Simulation summary

Mg2O3Pb (Immm, No. 71) by RPA@r²SCAN -> formation enthalpy -2.27 eV per atom
Hf2NTi (Cmmm, No. 65), lattice fixed to that of Hf2ZrN by HSE12s -> N(E) within ~0.2 eV of E_F 0.440 states/eV per atom, average Fermi velocity 4.014 10⁵ m/s
GaIrRhSc3 (I4/mmm, No. 139) by PBEsol -> cell volume per atom 16.9 Å³/atom
γ′-AlCo3, biaxial ε_∥ = -1.5%, (001) plane by PET-OMat-S (machine-learned potential) -> strain energy per atom 1.565 meV atom⁻¹, average in-plane stress (tensile positive) -1.593 GPa
FeNi9Zn2 (P4/mmm, No. 123), pressure: 5 GPa by PBEsol -> cell volume per atom 10.5 Å³/atom
CaNbO6V (P-1, No. 2), P-1 configuration, 67% heteroatomic pairs by PBEsol (remark: doubtful) -> average electron effective mass 1.88 m0
HfSe6Sn2 (R-3, No. 148), biaxial ε_∥ = +1%, (0001) plane by rev-vdW-DF2 -> N(E) within ~0.2 eV of E_F 0.262 states/eV per atom, strain energy per atom 1.505 meV atom⁻¹, average in-plane stress (tensile positive) 0.858 GPa
GeHfSeTe3 (Cmc2_1, No. 36) by PET-OMat-S+D3(BJ) (machine-learned potential) -> polycrystalline shear modulus in the Voigt-Reuss-Hill approximation 23.79 GPa, Young's modulus (Voigt–Reuss–Hill average) 58.72 GPa, Hill-averaged Poisson ratio 0.234
Br2CaI2Rb2 (I4/mmm, No. 139) by HSE06 -> computed electronic band gap 4.94 eV
Bi4Ni3PtTi3 (Cm, No. 8) by PBEsol -> formation enthalpy -0.34 eV per atom
C8H9NO (P-1, No. 2) by GW (G₀W₀@r²SCAN) -> computed electronic band gap 5.98 eV
N3Sb (R3, No. 146) by HSE06 -> computed electronic band gap 1.23 eV
Pd3W (P4/mmm, No. 123) by MACE-MPA-0 (machine-learned potential) (remark: without LO-TO splitting) -> highest phonon wavenumber at q = 0 (without LO–TO splitting) 196 cm⁻¹
NaSrHfNbO6 (P4/nmm) by HSE06 -> computed electronic band gap 2.45 eV
AlO4V (I4_1/amd, No. 141) by MS2 -> computed electronic band gap 2.99 eV
W3MoO12 (I4mm), at 6 GPa by mTASK (remark: doubtful) -> average electron effective mass 0.27 m0
BaFNaTe (P4/nmm, No. 129) by PET-MAD-S 1.6+D3(BJ) (machine-learned potential) -> cell volume per atom 26.9 Å³/atom
TiAl3Cu12 (Fmm2), -0.5% uniaxial strain along [100] by EAM (force field) (remark: doubtful: it relaxed to a cell whose proportions differ from the given one's by over 8%) -> strain energy per atom 0.139 meV atom⁻¹, σ (uniaxial, tension positive) -0.646 GPa
BiHf5N4 (C2/m) by r2SCAN -> formation enthalpy -1.35 eV per atom
HgPbSe2 (I-42d, No. 122) by PBEsol -> cell volume per atom 33.7 Å³/atom
GeSc4SiTe2 (P2/m, No. 10) by MACE-MPA-0 (machine-learned potential) -> formation enthalpy -1.00 eV per atom
Cl3MnRb (Pm-3m, No. 221) by MS1 -> average electron effective mass 0.88 m0
In4AlN4As (R3m) by MACE-MPA-0 (machine-learned potential) (remark: without LO-TO splitting) -> highest phonon wavenumber at q = 0 (without LO–TO splitting) 695 cm⁻¹
cubic Na3SbSe4 (I-43m), at 1.5 GPa by CHGNet 0.3.0 (machine-learned potential) -> cell volume per atom 24.4 Å³/atom [observed: Na3SbSe4 (I-43m) at ambient pressure: volume 26.38 Å³/atom (diffraction)]
Hf2PdSb3 (P-4m2, No. 115) by PET-OMat-S (machine-learned potential) -> second-order elastic constant C44 36.86 GPa, Hill-averaged Poisson ratio 0.342, polycrystalline longitudinal sound velocity 3.686 km/s, S-wave velocity of the polycrystalline material 1.806 km/s, Debye temperature derived from elastic moduli 214.5 K
AgCd2InS4 (Cm, No. 8) by PBEsol -> cell volume per atom 24.2 Å³/atom
FeMnSe2 (P-4m2, No. 115), uniaxially strained by -1.5% along [001] by HSE06+D3(BJ) -> total magnetic moment per atom 1.75 μB per atom
Ca2CuO4Sr (Cmmm, No. 65) by PBEsol -> formation enthalpy -2.07 eV per atom
CaFeRhP2 (F222), I-4m2 order by r2SCAN -> lattice constant a 5.520 Å, b-axis lattice constant 5.521 Å, lattice parameter c 9.813 Å, density ρ 5.792 g/cm^3, average nearest-neighbor distance 2.439 Å
Ge5V2Zr4 (Ibam, No. 72) by r2SCAN -> formation enthalpy -0.75 eV per atom
AlInSe4Sr (P4/nbm, No. 125), lattice fixed to that of SrGaAlSe4 by HSE06 -> average nearest-neighbor distance 2.537 Å, mean In-site bond distance (CN = 4) 2.556 Å
Cl2GeSeSr4 (P2/m, No. 10) by PBE0 -> computed electronic band gap 1.11 eV